DFT results

1. Ga6O (R-3m): r2SCAN E$_{form}$ -0.4 eV atom⁻¹
2. GeSeTe, sheet, under an in-plane biaxial strain of +1%: PBEsol wavenumber of the lowest-lying optical phonon at the Brillouin zone centre (negative if imaginary) 71.23 cm-1
3. LiGe2As3 (Imm2): PBEsol volume per atom 23 Å3/atom
4. MnGaGe (P4/nmm), +1% biaxial strain in the (001) plane: PBEsol volume per atom 15 Å3/atom
5. MnCoPd2 (C2/m): PET-OMat-S (machine-learned potential) E$_{form}$ 0.0 eV atom⁻¹
6. CuAg$_{2}$Sc$_{3}$ (P$\bar{3}$m1): r2SCAN E$_{form}$ -0.3 eV atom⁻¹
7. Ag$_{3}$La$_{3}$Si$_{2}$Ge (P$\bar{6}$2m), at the lattice parameters of Gd$_{3}$Ag$_{3}$Si$_{2}$Ge: HSE06 density of states within about 0.2 eV of the Fermi energy 0.115 states/eV per atom
8. HgCd$_{2}$Mg$_{3}$Te$_{6}$ (Cm), +1.5% strain applied along the [100] axis: PET-MAD-S 1.6 (machine-learned potential) volume per atom 35 Å3/atom
9. orthorhombic barium metasilicate, biaxially strained by -3.6% in the (100) plane, cell otherwise fixed: r2SCAN theoretical bandgap 5.7 eV
10. CV$_{2}$ (P$\bar{3}$m1), +1.2% strain applied along the [0001] axis: GFN1-xTB (tight binding) ΔE vs. the undeformed cell 1.703 meV atom⁻¹, stress along the uniaxial loading direction (positive for tension) 2.084 GPa
11. ordered Hf$_{0.5}$Ti$_{0.5}$PdGe$_{2}$ (P4mm), at the lattice parameters of HfTiNi$_{2}$Ge$_{4}$: HSE06 theoretical bandgap 0.0 eV
12. AlOs$_{4}$ (I4/m): AM05 density of states within about 0.2 eV of the Fermi energy 0.917 states/eV per atom
13. chalcopyrite silver indium diselenide (I$\bar{4}$2d), +1.6% strain applied along the [001] axis: GW (G0W0 from HSE06) theoretical E$_{g}$ (direct) 0.991 eV, optical transition energy (median) 5.117 eV; vs experimental value: unstrained AgInSe2 (chalcopyrite, I-42d): band gap = 1.23 eV (200 K, optical absorption)
14. NiFeTe (P$\bar{3}$m1): r2SCAN+rVV10 (remark: doubtful) E$_{form}$ -0.1 eV atom⁻¹
15. AlIn$_{4}$NSb$_{4}$ (R3m): rMS-RPBEl theoretical bandgap 0.0 eV
16. Al$_{4}$Fe$_{3}$Mn$_{2}$ (P$\bar{3}$m1), external pressure of 8 GPa: LDA volume per atom 11 Å3/atom
17. PdLa$_{2}$As$_{2}$ (P6$_{3}$/mmc), biaxially strained by +3% in the (0001) plane, cell otherwise fixed: HSE06 density of states within about 0.2 eV of the Fermi energy 0.072 states/eV per atom
18. MgGeSe$_{2}$ (P4/mmm): vdW-DF-cx bulk modulus K 65 GPa
19. W3Mo2Ru3 (Pm), at 20 GPa: PBEsol density of states within about 0.2 eV of the Fermi energy 0.935 states/eV per atom
20. Zr$_{3}$As$_{4}$ (I$\bar{4}$3d), -2.4% axial strain along [001] at fixed cross-section: HSE06 density of states within about 0.4 eV of the Fermi energy 0.142 states/eV per atom
21. Ni4S (P-421c): PBEsol+DMFT largest lasting magnetic moment of any d shell in the paramagnetic regime 0.113 μB, largest unscreened (instantaneous) d-shell local moment 0.986 μB, QP mass enhancement 1.577
22. ZnAsP (I2$_{1}$2$_{1}$2$_{1}$): r2SCAN+rVV10 theoretical bandgap 0.9 eV
23. Au$_{3}$Ag$_{2}$MgSr (C2): r2SCAN bulk modulus K 82 GPa
24. CrZrSb (Pnma), +1.6% axial strain along [010] at fixed cross-section: TM theoretical bandgap 0.0 eV